Calculated properties

Na6Ti2CrF18 [P321, #150] was studied in PBE+U, where its magnetization M equals 0.07 Bohr magnetons per atom.
AlSb (at the lattice parameters of GaSb) was studied in vdW-DF2, where its Poisson's ratio (Voigt–Reuss–Hill average) equals 0.205, its longitudinal wave velocity of the polycrystalline aggregate equals 4.375 km/s, its polycrystalline transverse sound velocity equals 2.664 km/s and its θ_D from the mean sound velocity equals 271.1 K. Experimentally, unstrained AlSb (F-43m) has a longitudinal speed of sound of 4.91 km/s, a transverse speed of sound of 2.84 km/s and a Debye temperature of 292 K (referred to 0 K). Experimentally, unstrained AlSb (zincblende, F-43m) has a Poisson's ratio of 0.33.
RbSe4I [F-43m, #216] was studied in MACE-MPA-0 (machine-learned potential), where its mean atomic volume equals 52.5 Å³ per atom.
Within DFT (PBEsol), PbGe7 [P3m1, #156] is found to have an average DOS within approximately ±0.2 eV of the Fermi level of 0.148 states/eV per atom.
MgCdZn2S4 [P3m1, #156] ((0001) plane strained biaxially by +2%) was studied in r2SCAN meta-GGA, where its theoretical direct gap E_g,dir equals 2.178 eV.
cubic CaTiO3 was studied in DFT (PBEsol), where its mean atomic volume equals 11.3 Å³ per atom. In the lab, CaTiO3 (Pnma) shows a volume of 11.17 Å³/atom (298 K, diffraction).
Within GFN1-xTB (tight binding), SnGeSi8C10 [Pm, #6] (+3.6% shear, axes [001] and [010]) is found to have a conduction-band effective mass of 0.51 m₀.
Within DFT (PBE), Sr2ZrRuO6 [I4/m, #87] (+1% [001] uniaxial strain) is found to have an average DOS within approximately ±0.2 eV of the Fermi level of 0.276 states/eV per atom, a degree of spin polarisation around E_F of -98.99 %, a maximum atom-resolved spin moment of 1.409 μB, an E_strained − E_unstrained of 1.101 meV per atom and a uniaxial stress (tension positive) of 2.630 GPa.